DFT results

Crystal	Symmetry	System	Functional	Remark	Result	experiment
K2CdSnBr6	R3	-	hybrid DFT (HSE06)	-	computed minimum direct band gap 3.040 eV; reciprocal of the direction-averaged inverse hole effective mass 0.809 m_0	-
Sn2SeTe	-	2D sheet, -1% biaxial strain in its plane	DFT (r2SCAN)	-	electron affinity 3.30 eV	-
NiAs-type BaO	P63/mmc	-1.6% biaxial strain in the (11-20) plane	G0W0+BSE	-	median optical transition energy E_med 7.137 eV	-
Ca2MgAg4Ga3	P-4m2	-	HSEsol	-	density of states N(E) averaged over approximately E_F ± 0.2 eV 0.369 states/eV per atom	-
Hf8MnCo2Ni	C222	-	DFT (PBE)	-	total magnetic moment per atom 0.00 μB/atom	-
MoPtSe2Te2	Cm	-	PET-OMat-S (machine-learned potential)	doubtful: it includes the strain energy of another functional's geometry	formation energy from the elements -0.26 eV/atom	-
Pd4Tl3	R-3	-	DFT (r2SCAN)	-	formation energy from the elements -0.21 eV/atom	-
Cu3AsS4	Pmn2_1	-	DFT (r2SCAN)	doubtful: the gap is so narrow that the bands may be crossed or inverted	computed minimum direct band gap 0.061 eV	smallest direct gap 1.44 eV (optical and photocurrent spectra)
Rh3IrAl4	P4/mmm	-	vdW-DF-C09	-	density of states N(E) averaged over approximately E_F ± 0.2 eV 0.308 states/eV per atom	-
SrMg2Ni	Cmcm	-	DFT (r2SCAN)	-	reflectance R at λ = 589 nm 61.87 %; real refractive index (589 nm) 1.925; imaginary refractive index (589 nm) 3.412; real refractive index (193 nm) 0.796; imaginary refractive index (193 nm) 1.186	-
RuAu7	Fm-3m	-	rSCAN	doubtful: it includes the strain energy of another functional's geometry	formation energy from the elements 0.24 eV/atom	-
double perovskite Sr2AlTaO6	-	-	hybrid DFT (HSE06)	-	computed minimum direct band gap 5.210 eV; median optical transition energy E_med 11.48 eV	-